crystal; space group; system; functional; result; measured
Mo2SeTe3; P-3m1, trigonal; bismuth-for-tellurium substitution (site 1 of 3), doped with 5.56% bismuth; rev-vdW-DF2; "a-axis lattice constant 3.479 Å; c-axis lattice parameter 27.58 Å; avg. dopant–NN distance (3 neighbors) 2.891 Å; volume change per atom 0.046 %"; -
NbMoSe4; P-3m1; -; PBE+D3(BJ); "a-axis lattice constant 3.349 Å; c-axis lattice parameter 25.28 Å"; -
gamma-Nb4N3; I4/mmm; -; PBEsol; "a-axis lattice constant 4.360 Å; c-axis lattice parameter 8.577 Å"; a = 4.386, c = 8.683 Å (γ)
HfZrC2; R-3m; -; PBE; "a-axis lattice constant 3.310 Å; c-axis lattice parameter 16.21 Å; calculated density 9.514 g/cc; ⟨dNN⟩ 2.335 Å; minimum atomic pair distance r_min 2.330 Å"; -
CsCuO2; Cmcm, orthorhombic; -; PBEsol; "a-axis lattice constant 5.260 Å; lattice constant b 11.99 Å; c-axis lattice parameter 5.451 Å"; a = 5.22, b = 12.19, c = 5.43 Å (diffraction, on the paper's own axes)
Ga3PAs2; Imm2, orthorhombic; -; PBEsol; "a-axis lattice constant 3.950 Å; lattice constant b 11.85 Å; c-axis lattice parameter 5.582 Å; calculated density 4.960 g/cc; ⟨dNN⟩ 2.388 Å; minimum atomic pair distance r_min 2.356 Å"; -
Fe3PdPt3Ni5; Pmmm, orthorhombic; -; PBEsol; "a-axis lattice constant 3.688 Å; lattice constant b 3.702 Å; c-axis lattice parameter 10.83 Å"; -
scandium orthotantalate; C2/c, monoclinic; zirconium-for-scandium substitution, sublattice concentration 1/4; PBE; "a-axis lattice constant 6.756 Å; lattice constant b 10.71 Å; c-axis lattice parameter 4.990 Å; avg. dopant–NN distance (8 neighbors) 2.240 Å; volume change per atom 0.307 %"; -